First-principles data

According to DFT (PBEsol), RbKCs₆Br₄I₄ (C2/m, #12) has an electron effective mass of 0.36 m0.

At the DFT (PBEsol) level, the point defect N_O in RuO₂ (ruthenium oxide) (P4₂/mnm, #136) (1 out of 16) shows a substitutional energy of 2.26 eV.

At the MACE-MPA-0 (machine-learned potential) level, In₄As₂PSb (I4̄, #82) shows an arithmetic mean of the Voigt and Reuss shear moduli of 20.00 GPa, a Young's modulus (Voigt–Reuss–Hill average) of 53.03 GPa, a maximum phonon frequency at Γ (simulation cell) of 285.9 1/cm, an energy of mixing ΔE_mix (reference states: In₄P₃Sb and In₄As₃Sb, both in space group I4̄2m) of -0.729 meV atom⁻¹, a Poisson's ratio (Voigt–Reuss–Hill average) of 0.326 and a HV (empirical estimate) of 3.020 GPa.

At the DFT (PBE) level, the point defect Si_P in Zn₂PBr (R3m, #160) (ε_biaxial = +1%, strain plane (0001) in the ordered-cell basis, doping level 1/7) shows a substitutional energy of 1.73 eV.

At the PBE+D3(BJ) level, AlB₃N₂P₂ (Cm, #8) shows a V/N of 12.1 Å³ per atom.

According to DFT (LDA), LaN₃O₆ (R3m, #160) has a computed max. energy gap near EF of 2.068 eV and a computed highest occupied to lowest unoccupied eigenvalue gap of 2.068 eV.

According to DFT (PBEsol), the neutral point defect V_S in a sheet of WS₂ (tungsten disulphide) (calculated in a cell of 36 atoms) has a valence band maximum below the vacuum level of 5.72 eV.

According to DFT (r2SCAN), the neutral point defect V_Au (site 3 of 3) in Au₄Th₃ (R3̄, #148) (28-atom simulation cell, Au-rich chemical potentials) has an energy of formation of 2.06 eV.

According to DFT (PBE), the point defect Te_Sb in wurtzite indium(III) antimonide (25% Te-doped) has a lattice parameter a of 4.779 Å, a cell parameter along the c axis of 7.697 Å, a ⟨dNN⟩ (dopant site, 4-fold coordination) of 2.962 Å and a relative variation of the volume per atom of 4.187 %.

According to DFT (PBE), the neutral point defect V_Al (site 1 of 2) in Al₂GaN₃ (R3, #146) (48-atom supercell, elemental reference states) has an energy of formation of 9.02 eV.

At the DFT (PBEsol) level, a (001)-oriented surface of Cd₂As₃I (C2/c, #15) (thickness t = 7.8 Å) shows a valence band maximum below the vacuum level of 4.78 eV.

According to DFT (LDA), a free-standing 2D crystal of MnI₂ (manganese diiodide) (P3̄m1, #164) (3-layer) (remark: not the ground state) has an electron affinity (EA) of 4.76 eV.

According to PBE+D3, a (101̄0)-oriented surface of ZnO (zinc(II) oxide) (thickness t = 14.2 Å) has an electron affinity (EA) of 4.99 eV. When it is measured, the electron affinity is 4.6 eV ((10-10) face).

According to DFT (PBEsol), S substituting for C in La3InC (Pm-3m) (25% S) has a lattice parameter a of 5.244 Å, a ⟨dNN⟩ (dopant site, 6-fold coordination) of 2.777 Å and a relative variation of the volume per atom of 4.651 %.

At the DFT (PBE) level, the point defect O_N (site 6 of 6) in AlGaN₂ (Pm, #6) (1 out of 12) (remark: doubtful: it includes the strain energy of another functional's geometry) shows a substitutional energy of -1.41 eV.

According to DFT (PBEsol), a (010)-oriented surface of PdTiSi₂ (Pmc2₁, #26) (thickness t = 14.3 Å) has a mean nearest-neighbour distance of 2.426 Å, a film thickness measured between the outermost atomic centers of 13.57 Å and a shortest interatomic distance of 2.353 Å.

According to rev-vdW-DF2, the point defect Bi_Te (next to 3 Sc) in ScGeSbTe₄ (R3m, #160) (1 out of 16) (remark: doubtful) has a mean density of states in a window of roughly ±0.4 eV centred on EF of 0.177 states/eV per atom.

At the DFT (PBE) level, Bi₂O₂Se (bismuth oxyselenide) (I4/mmm, #139) shows a lattice parameter a of 3.927 Å and a cell parameter along the c axis of 12.41 Å. Experimentally, it has a = 3.88, c = 12.16 Å (tetragonal layered).

According to PBE0, Bi substituting for Mg in Mg4SiGe (P4/mmm) (1 in 16) (remark: doubtful) has a net magnetic moment of the simulation cell (spin only) of 0.496 μB and a largest local magnetic moment (spin contribution) of 0.134 μB.

At the DFT (r2SCAN) level, the point defect W_Ta in TaAl₃ (tantalum trialuminide) (Cmmm, #65) (1 out of 9) shows a lattice parameter a of 5.446 Å, a b lattice parameter of 8.308 Å, a cell parameter along the c axis of 2.837 Å, a ⟨dNN⟩ (dopant site, 12-fold coordination) of 2.811 Å and a relative variation of the volume per atom of -0.678 %.

At the SevenNet-0 (machine-learned potential) level, SnCd₄SiO₈ (C2/m, #12) shows an arithmetic mean of the Voigt and Reuss shear moduli of 38.58 GPa, a Young's modulus (Voigt–Reuss–Hill average) of 105.3 GPa, a maximum phonon frequency at Γ (simulation cell) of 649.9 1/cm, an energy of mixing ΔE_mix (reference states: Cd₂SnO₄ and Cd₂SiO₄, both in space group Imma) of 15.72 meV atom⁻¹, a Poisson's ratio (Voigt–Reuss–Hill average) of 0.364 and a longitudinal wave speed cL in a polycrystal of 5.336 km/s.

At the SevenNet-l3i5 (machine-learned potential) level, ScAlO3 (C2/m) shows an arithmetic mean of the Voigt and Reuss shear moduli of 74.77 GPa and a Young's modulus (Voigt–Reuss–Hill average) of 193.0 GPa. Measurements on ScAlO3 (perovskite, Pnma) find a shear modulus of 140 GPa (isotropic aggregate).

According to DFT (LDA), the neutral point defect V_F in α-calcium fluoride (calculated in a cell of 24 atoms) has a net magnetic moment of the simulation cell (spin only) of 1 μB and a largest local magnetic moment (spin contribution) of 0.032 μB.

According to PET-OMAD-S (machine-learned potential), PtRb₂Cl₃Br₃ (R3m, #160) has a formation enthalpy of -1.22 eV per atom.